crystal  symmetry  case  measured  functional  remark  net moment [μB/atom]
Li2MgMnPd4  R-3m  -3.6% biaxial strain in the (0001) plane  -  DFT (PBEsol)  -  0.6
Ru$_2$CoNi  No. 10  -  -  DFT (PBE)  -  0.4
vanadium(III) oxychloride  No. 59  -  -  DFT-LDA  -  0.7
FeCo$_3$Te$_8$  No. 148  -  -  DFT (PBE)  -  0.2
Li$_3$Co$_3$RuO$_8$  No. 166  -  -  DFT (r2SCAN)  -  0.1
EuRe$_2$SiC  No. 63  -  -  PBE+U  -  0.0
L10 iron platinum  -  -  net moment 1.7 μB/atom  DFT (r2SCAN)  -  1.7
austenitic Ni$_2$MnGa  -  +1.5% uniaxial strain along [111], other dimensions held  unstrained Ni2MnGa (L21, Fm-3m): saturation moment per atom 1.04 μB (spontaneous magnetisation at 4.2 or 5 K)  DFT (PBE)  -  1.0
CoAgAl$_2$  No. 123  -  -  DFT (PBEsol)  -  0.1
ordered CrAl$_{0.5}$Ga$_{0.5}$O$_3$  No. 146  -  -  PW91  not the ground state  0.6
CaVSi$_2$  No. 62  -  -  DFT (PBE)  -  0.0
Co$_5$Cu  No. 189  +2.4% uniaxial strain along [1-100]  -  WC  -  1.3
BaCo2Bi2O  P4/mmm  -  -  DFT (PBEsol)  -  0.5
Na$_2$CaCoF$_7$  No. 46  -  -  DFT (r2SCAN)  -  0.4
Ca$_4$ZrMn$_3$O$_{12}$  No. 38  -  -  DFT (r2SCAN)  -  0.1
Mn$_4$Ti$_2$O$_9$F$_2$  No. 12  -  -  DFT (r2SCAN)  -  0.9
SrFeNO$_2$  No. 123  -  -  DFT (PBEsol)  -  0.4
Cs2MnTe2  Ibam  -  -  SCAN  -  1.0
Y$_2$Cr$_5$Ga$_9$  No. 139  -  -  DFT (PBE)  -  0.6
BaFe$_2$Si$_2$O$_8$  No. 165  -  -  DFT (r2SCAN)  -  0.0
KMnI$_3$  No. 194  -  -  DFT (PBE)  -  0.0
K$_3$MnCu$_2$F$_9$  No. 123  -  -  DFT (r2SCAN)  -  0.2
Fe$_2$Ni  No. 227  -  -  DFT (PBE)  -  1.7
Nb$_3$Co$_3$Ge$_2$Si  No. 174  -  -  RPBE  doubtful  0.1
MnCoPd$_3$Pt$_3$  No. 115  -  -  DFT (r2SCAN)  -  1.0
Na$_2$CuFeF$_6$  No. 14  -  -  PBE+U  -  0.3
Rb$_2$Ni$_2$O$_3$F$_2$  No. 12  -  -  PBE+U  -  0.0
Li$_2$CoOF$_3$  No. 12  -  -  PBE+U  -  0.0
rutile-type iron(II) fluoride  -  -  FeF2 (amorphous): saturation moment per atom 1.3 μB (film, approximate; saturated at high field, below 21 K, magnetization)  r²SCAN+rVV10  -  0.0
Mn$_2$PtNi$_5$  No. 123  -  -  BLYP  -  1.2
MgNi6P4  P-6m2  -  -  DFT (PBE)  -  0.0
MoReTe4  P-6m2  at 2 GPa  -  rVV10  -  0.1